DFT results

Mn2PCl in Cm by HSE => max. atomic spin moment m_s 4.173 μB
Al2CO in R3m, on the lattice of Ga2CO by GGA-PBE => softest optical mode frequency at q = 0 (negative if unstable) 180.2 cm^-1
SnGeSi6 in R3m by PET-MAD-S 1.6 (machine-learned potential) => bulk modulus B_0 77 GPa
CdCuO2 in R3m, -0.5% uniaxial strain along [0001] by DFT-LDA => density of states within about 0.2 eV of the Fermi energy 0.842 states/eV per atom, ⟨v_F⟩ 1.854 10⁵ m/s, max. atomic spin moment m_s 0.000 μB
aurous chloride in P4_2/ncm by optB88-vdW => bulk modulus B_0 20 GPa
Al3PtLa in I4mm by GGA-PBE => density of states within about 0.2 eV of the Fermi energy 0.504 states/eV per atom, G_H 43.90 GPa, VRH Young's modulus 113.6 GPa, single-crystal elastic constant C11 144.7 GPa, single-crystal elastic constant C12 49.77 GPa, single-crystal elastic constant C13 72.69 GPa
CsSnF3 in Pm-3m by PBE+SOC => calculated direct gap E_g,dir 1.438 eV
SiGe in R-3m, +1.5% uniaxial strain along [0001] by DFT-LDA => lattice parameter a 3.892 Å, lattice parameter c 19.35 Å, mass density 3.954 g/cm^3, average nearest-neighbour interatomic distance 2.372 Å, shortest center-to-vertex distance in the Si coordination polyhedron 2.353 Å, distance from silicon to the furthest atom in its first coordination sphere 2.391 Å
InAg3 in P-6m2 by GGA-PBEsol => calculated E_g 0.00 eV
In2CuNi in P2/m by GGA-PBE (remark: doubtful: it includes the strain energy of another functional's geometry) => formation energy -0.11 eV per atom
Mg3CTe in Pm-3m, +1.2% biaxial strain in the (001) plane by SevenNet-l3i5 (machine-learned potential) => mean atomic volume 18.5 Å³/atom
rutile GeO2 in P42/mnm, -0.5% biaxial strain in the (001) plane by GGA-PBEsol => lattice parameter a 4.405 Å, lattice parameter c 2.896 Å, mass density 6.184 g/cm^3, average nearest-neighbour interatomic distance 1.886 Å, shortest center-to-vertex distance in the O coordination polyhedron 1.886 Å, distance from oxygen to the furthest atom in its first coordination sphere 1.906 Å; vs measured: unstrained GeO2 (P42/mnm): a = 4.396 Å (298 K, X-ray powder diffraction); unstrained GeO2 (α, tetragonal, P42/mnm): density = 6.239 g/cm³ (293 K)
Ge3Si in R3m by GFN1-xTB (tight binding) => mean atomic volume 23.7 Å³/atom
BiSn5 in R-3m by PET-OMat-S (machine-learned potential) => bulk modulus B_0 34 GPa
MoWS3Se in P3m1, -1.5% biaxial strain in the (0001) plane, other dimensions held by DFT-LDA => calculated direct gap E_g,dir 1.335 eV
CuAu-type PtNi by WC => magnetic moment per atom 0.49 μB per atom; vs measured: Ni0.5Pt0.5 (alloy, Fm-3m): saturation moment per atom = 0.22 μB (average moment per atom)
CdZnS2 in Cm, +1% uniaxial strain along [001] by Stillinger-Weber (force field) => energy relative to the unstrained structure 0.617 meV per atom, tension-positive uniaxial stress 0.861 GPa
Bi4FeNb10Sb in I422 by GGA-PBE => lattice parameter a 10.88 Å, lattice parameter c 5.339 Å
cobaltous chloride, ultrathin sheet, +2% uniaxial strain in its plane, at right angles to a shortest lattice vector, other dimensions held by PBE+U => valence band maximum below the vacuum level 7.46 eV
Ni13Y3B2 in P6/mmm, at 4.5 GPa by DFT-LDA => calculated E_g 0.00 eV
Ti4CN3 in Pmmm, at 3 GPa by GGA-PBE => density of states within about 0.4 eV of the Fermi energy 0.353 states/eV per atom
MoSnLi2O6 in R-3, -4.5% biaxial strain in the (0001) plane by DFT-LDA => ε_⊥ (normal to the (0001) plane) 3.884 %
Nb2SnO6 in P-3m1 by GGA-PBEsol (remark: doubtful) => electron effective mass m* 1.58 m0
alpha-quartz silicon(IV) oxide in P3_221 by rigid-ion Morse (force field) => mean atomic volume 12.7 Å³/atom; vs measured: volume = 13.03 Å³/atom (diffraction)